Calculated properties

With optB88-vdW, we obtain for Sr4PbTe5 [I4/mmm, no. 139] a calculated minimum direct band gap of 1.440 eV.
With r²SCAN, we obtain for RbKScF5 [Pmmm, no. 47] a calculated minimum direct band gap of 7.234 eV.
With mTASK, we obtain for SrPb2O2Br2 [C2/m] a calculated minimum direct band gap of 4.101 eV.
With M05, we obtain for ThNBr [P4/nmm, no. 129] (-0.5% equibiaxial strain in (001)) a calculated minimum direct band gap of 5.153 eV.
Calculations on WAlO4 [C2/m, no. 12] with PBEsol yield a calculated minimum direct band gap of 1.119 eV.
With MS-PBEl, we obtain for WSi2 [P6422] (on the lattice of MnSi2) (remark: doubtful: the gap is so narrow that the bands may be crossed or inverted) a calculated minimum direct band gap of 0.892 eV.
Calculations on YAlO3 [R-3c, no. 167] with PBEsol+SOC yield a calculated minimum direct band gap of 5.078 eV.
With PBEsol, we obtain for Ag2CdSiSSe3 [Cm, no. 8] (-1% equibiaxial strain in (001)) a calculated minimum direct band gap of 0.534 eV.
With r²SCANh, we obtain for ordered Ba0.5Sr0.5Ge2Sb2 [P2/m, no. 10] a calculated minimum direct band gap of 0.296 eV.
With r²SCAN+SOC, we obtain for RbLaSSe [R3m, no. 160] a calculated minimum direct band gap of 2.961 eV.
Calculations on ordered AlP0.5Sb0.5 [Pmc21, no. 26] (+2.4% uniaxial strain parallel to [001]) with r²SCAN+D3(BJ)-ATM yield a calculated minimum direct band gap of 1.213 eV.
With HISS, we obtain for Zn3SSe2 [Cmc21, no. 36] a calculated minimum direct band gap of 3.338 eV.
With HSE06, we obtain for MgGa2SeSTe2 [P1, no. 1] a calculated minimum direct band gap of 2.387 eV.
Calculations on InSbSeTe2 [C2/m, no. 12] with optB88-vdW (remark: doubtful: the gap is so narrow that the bands may be crossed or inverted) yield a calculated minimum direct band gap of 0.186 eV.
Calculations on CuYSe2 [P3m1, no. 156] with r²SCAN yield a calculated minimum direct band gap of 0.641 eV.
As measured, PtS (P42/mmc) at ambient pressure has an optical gap of 0.8 eV (300 K, direct). With LDA, we obtain for cooperite (PtS) (at 3 gigapascals) a calculated minimum direct band gap of 0.547 eV.
With HSEsol, we obtain for NaSrInF6 [P312, no. 149] a calculated minimum direct band gap of 7.777 eV.
Calculations on LuNbN2 [P63/mmc] with TM (remark: doubtful: the gap is so narrow that the bands may be crossed or inverted) yield a calculated minimum direct band gap of 0.276 eV.
Calculations on In2GaAl2P5 [I-4m2] with PBEsol yield a calculated minimum direct band gap of 1.402 eV.
As measured, GaS (3-layer polytype, R-3m) has a band gap of 2.55 eV (film, room-temperature photoluminescence). Calculations on GaS [R-3m, no. 166] with LDA (VWN) yield a calculated minimum direct band gap of 1.354 eV.
Calculations on chalcopyrite MgGeAs2 (keeping the MgSiAs2 lattice) with PBEsol yield a calculated minimum direct band gap of 0.921 eV.
Calculations on Rb2SrCd2S4 [C2/m, no. 12] (+1% equibiaxial strain in (001)) with DD-RSH-CAM yield a calculated minimum direct band gap of 3.582 eV.
With rev-vdW-DF2, we obtain for CsNa2Au3Bi2 [R-3m, no. 166] (remark: doubtful: it relaxed to a cell whose proportions differ from the given one's by over 8%) a calculated minimum direct band gap of 0.080 eV.
With HSE06, we obtain for YScCS [P-6m2, no. 187] (remark: doubtful) a calculated minimum direct band gap of 1.156 eV.